Simulation summary

Calculations on Zn7S4Se3 (R3m) with PET-OMAD-S+D3(BJ) (machine-learned potential) yield a C44 of 26.36 GPa, a Voigt-Reuss-Hill Poisson ratio ν_VRH of 0.318, a speed of sound (longitudinal, polycrystalline) of 4.874 km s⁻¹, a speed of sound (shear waves, polycrystal) of 2.516 km s⁻¹ and a Debye characteristic temperature from elastic data of 309.4 K.
With PET-OMat-S (machine-learned potential), we obtain for Sn3C2Ge (P3m1) a C44 of 35.09 GPa.
Calculations on MnFe6Pd (P4/mmm) with MACE-MPA-0 (machine-learned potential) yield a C44 of 115.9 GPa.
With PET-OMat-S (machine-learned potential), we obtain for ScNbGe₂Te₂ (P4mm) a C44 of 60.18 GPa.
In the lab, InAs (F-43m) shows a Poisson's ratio of 0.3, a longitudinal speed of sound of 4.35 km/s, a transverse speed of sound of 2.35 km/s and a Debye temperature of 248 K. In the lab, InAs (sphalerite, F-43m) shows a Vickers hardness of 3.3 GPa. Calculations on wurtzite InAs (P6₃mc) with PET-OMAD-S+D3(BJ) (machine-learned potential) yield a C44 of 20.88 GPa, a Voigt-Reuss-Hill Poisson ratio ν_VRH of 0.321, an empirically estimated Vickers hardness of 3.598 GPa, a speed of sound (longitudinal, polycrystalline) of 3.960 km s⁻¹, a speed of sound (shear waves, polycrystal) of 2.035 km s⁻¹ and a Debye characteristic temperature from elastic data of 225.1 K.
With rigid-ion Morse (force field), we obtain for MgZnGe₂O₆ (R3) a C44 of 59.97 GPa, a Voigt-Reuss-Hill Poisson ratio ν_VRH of 0.295, a speed of sound (longitudinal, polycrystalline) of 7.433 km s⁻¹, a speed of sound (shear waves, polycrystal) of 4.004 km s⁻¹ and a Debye characteristic temperature from elastic data of 621.4 K.
With PET-MAD-S 1.6 (machine-learned potential), we obtain for YSc₃AlN₅ (R3m) a C44 of 143.2 GPa.
With PET-OMAD-S (machine-learned potential), we obtain for VNbCP (R3m) a C44 of 104.8 GPa, a Voigt-Reuss-Hill Poisson ratio ν_VRH of 0.308, a speed of sound (longitudinal, polycrystalline) of 7.292 km s⁻¹, a speed of sound (shear waves, polycrystal) of 3.842 km s⁻¹ and a Debye characteristic temperature from elastic data of 554.8 K.
With PET-OMAD-S (machine-learned potential), we obtain for ordered AlP₀.₅As₀.₅ (R3m) a C44 of 33.55 GPa, a Voigt-Reuss-Hill Poisson ratio ν_VRH of 0.283, an empirically estimated Vickers hardness of 5.818 GPa, a speed of sound (longitudinal, polycrystalline) of 6.438 km s⁻¹, a speed of sound (shear waves, polycrystal) of 3.544 km s⁻¹ and a Debye characteristic temperature from elastic data of 422.1 K.
Experiment gives NbN (hexagonal epsilon-NbN, P63/mmc) a Poisson's ratio of 0.272 (ceramic, 300 K, ultrasonic interferometry), a longitudinal speed of sound of 8.77 km/s (ceramic, 300 K, ultrasonic interferometry) and a transverse speed of sound of 4.91 km/s (ceramic, 300 K, ultrasonic interferometry). Experiment gives NbN (phase not stated) a Debye temperature of 309 K. Calculations on delta′-NbN (P63/mmc) (started as NiAs type) with PET-OMat-S (machine-learned potential) yield a C44 of 198.2 GPa, a total-energy difference E − E_P63/mmc of 135.0 meV/atom, a Voigt-Reuss-Hill Poisson ratio ν_VRH of 0.252, a speed of sound (longitudinal, polycrystalline) of 8.204 km s⁻¹, a speed of sound (shear waves, polycrystal) of 4.726 km s⁻¹ and a Debye characteristic temperature from elastic data of 699.8 K.
With SevenNet-0 (machine-learned potential), we obtain for Sb₂Al₃As₅ (R3m) a C44 of 0.93 GPa and a Voigt-Reuss-Hill Poisson ratio ν_VRH of 0.414.
With SevenNet-l3i5 (machine-learned potential), we obtain for PdCo₅ (P6̄m2) a C44 of 61.59 GPa.
In experiments on Cu (Fm-3m), the C44 is 75.1 GPa (A1, single crystal, 298 K, adiabatic), the Poisson's ratio is 0.34 (isotropic), the longitudinal speed of sound is 4700 m/s, or 4.7 km/s (typical value), the transverse speed of sound is 2250 m/s (polycrystal, ultrasonic) and the Debye temperature is 315 K (3-layer polytype, calorimetric, Debye curve matched to heat capacity at half of 3R). With PBE, we obtain for Cu a C44 of 80.01 GPa, a Voigt-Reuss-Hill Poisson ratio ν_VRH of 0.338, a speed of sound (longitudinal, polycrystalline) of 4.890 km s⁻¹, a speed of sound (shear waves, polycrystal) of 2.419 km s⁻¹ and a Debye characteristic temperature from elastic data of 353.7 K.
Calculations on SnSi₂ (P3m1) with PBEsol yield a C44 of 38.13 GPa.
Calculations on ScGaN2 (R-3m) with PET-OMAD-S (machine-learned potential) yield a C44 of 77.65 GPa.
Calculations on ScH2F (P4/mmm) with PET-MAD-S 1.6 (machine-learned potential) yield a C44 of 15.66 GPa, a Voigt-Reuss-Hill Poisson ratio ν_VRH of 0.295, a speed of sound (longitudinal, polycrystalline) of 7.229 km s⁻¹, a speed of sound (shear waves, polycrystal) of 3.900 km s⁻¹ and a Debye characteristic temperature from elastic data of 522.5 K.
Calculations on LiGa (Fd-3m) with PBEsol yield a C44 of 47.19 GPa, a speed of sound (longitudinal, polycrystalline) of 4.513 km s⁻¹, a speed of sound (shear waves, polycrystal) of 2.622 km s⁻¹ and a Debye characteristic temperature from elastic data of 351.7 K.
Calculations on Mg10InPb (P-62m) with PET-OMat-S (machine-learned potential) yield a C44 of 10.80 GPa.
With SevenNet-l3i5 (machine-learned potential), we obtain for GaAl₅N₆ (P31m) a C44 of 103.0 GPa, a Voigt-Reuss-Hill Poisson ratio ν_VRH of 0.257, an empirically estimated Vickers hardness of 16.80 GPa, a speed of sound (longitudinal, polycrystalline) of 9.592 km s⁻¹, a speed of sound (shear waves, polycrystal) of 5.485 km s⁻¹ and a Debye characteristic temperature from elastic data of 820.8 K.
Calculations on Bi2S3 (R-3m) with MACE-MPA-0+D3(BJ) (machine-learned potential) yield a C44 of 16.31 GPa and a Voigt-Reuss-Hill Poisson ratio ν_VRH of 0.256.
With PET-OMat-S (machine-learned potential), we obtain for Ru₂O₃ (R3̄c) a C44 of 128.8 GPa, a Voigt-Reuss-Hill Poisson ratio ν_VRH of 0.385, a speed of sound (longitudinal, polycrystalline) of 6.121 km s⁻¹, a speed of sound (shear waves, polycrystal) of 2.644 km s⁻¹ and a Debye characteristic temperature from elastic data of 403.5 K.
Calculations on HfTaMo₂ (P4/mmm) with PET-OMAD-S (machine-learned potential) yield a C44 of 31.64 GPa, a Voigt-Reuss-Hill Poisson ratio ν_VRH of 0.396, a speed of sound (longitudinal, polycrystalline) of 4.065 km s⁻¹, a speed of sound (shear waves, polycrystal) of 1.685 km s⁻¹ and a Debye characteristic temperature from elastic data of 220.7 K.
With MACE-MPA-0 (machine-learned potential), we obtain for MgCd₃Zn₄O₈ (P3m1) a C44 of 22.31 GPa.
Calculations on Al₂NP (P3m1) with LDA yield a C44 of 50.25 GPa, a Voigt-Reuss-Hill Poisson ratio ν_VRH of 0.292, an empirically estimated Vickers hardness of 8.846 GPa, a speed of sound (longitudinal, polycrystalline) of 8.449 km s⁻¹, a speed of sound (shear waves, polycrystal) of 4.576 km s⁻¹ and a Debye characteristic temperature from elastic data of 620.9 K.